Simulation summary

alpha-gallium nitride, +2.25% shear strain between [1-100] and [11-20]; HSE (remark: without LO-TO splitting); ω_max(Γ) 708 cm⁻¹ [measured: unstrained GaN (P63mc): highest zone-centre phonon = 692 cm⁻¹ (300 K, inelastic x-ray scattering)]
rhombohedral Ga3Al2PAs4 (R3m, No. 160), -2.4% uniaxial strain along [11-20]; PET-OMat-S+D3(BJ) (machine-learned potential) (remark: without LO-TO splitting); ω_max(Γ) 386 cm⁻¹
monoclinic CaThBr6 (C2/m, No. 12); PET-MAD-S 1.6+D3(BJ) (machine-learned potential) (remark: without LO-TO splitting); ω_max(Γ) 221 cm⁻¹
tetragonal TaVIr6Al4 (I4/mmm, No. 139), -1.2% uniaxial strain along [001]; GGA-PBEsol (remark: without LO-TO splitting); ω_max(Γ) 408 cm⁻¹
γ′-TaCo3, +0.75% biaxial strain in the (001) plane; r²SCAN (remark: without LO-TO splitting); ω_max(Γ) 274 cm⁻¹
trigonal CsScCdF6 (P312, No. 149); HSE (remark: without LO-TO splitting); ω_max(Γ) 480 cm⁻¹
rhombohedral Hf3Al2B4 (R32, No. 155), -0.8% uniaxial strain along [1-100]; r²SCAN (remark: without LO-TO splitting); ω_max(Γ) 759 cm⁻¹
tetragonal manganese gallium selenide (I-4, No. 82), -3.6% biaxial strain in the (001) plane, other dimensions held; GGA-PBEsol (remark: without LO-TO splitting); ω_max(Γ) 266 cm⁻¹ [measured: unstrained MnGa2Se4 (I-4): highest zone-centre phonon = 255.3 cm⁻¹ (single crystal, 295 K, polarised Raman)]
tetragonal Ti2RuZn (P4/mmm, No. 123), -2% uniaxial strain along [001]; PET-OMAD-S (machine-learned potential) (remark: without LO-TO splitting); ω_max(Γ) 295 cm⁻¹
cubic Au4In7Pd (P-43m, No. 215); GGA-PBEsol (remark: without LO-TO splitting); ω_max(Γ) 160 cm⁻¹
L10 VRh; DFT-LDA (remark: without LO-TO splitting); ω_max(Γ) 260 cm⁻¹
orthorhombic ZnBiCl (Cmcm, No. 63); HSE06+D3(BJ) (remark: without LO-TO splitting); ω_max(Γ) 236 cm⁻¹
rhombohedral HfV2C2 (R-3m, No. 166); r²SCAN (remark: without LO-TO splitting); ω_max(Γ) 624 cm⁻¹
hexagonal Ni3In2Bi (P-6m2, No. 187); SevenNet-0 (machine-learned potential) (remark: without LO-TO splitting); ω_max(Γ) 208 cm⁻¹
tetragonal CdZn3O4 (P-4m2, No. 115), +1% uniaxial strain along [001], other dimensions held; HSE (remark: without LO-TO splitting); ω_max(Γ) 544 cm⁻¹
tetragonal NbCrN (P4/nmm, No. 129), +2% uniaxial strain along [001]; GGA-PBEsol (remark: without LO-TO splitting); ω_max(Γ) 582 cm⁻¹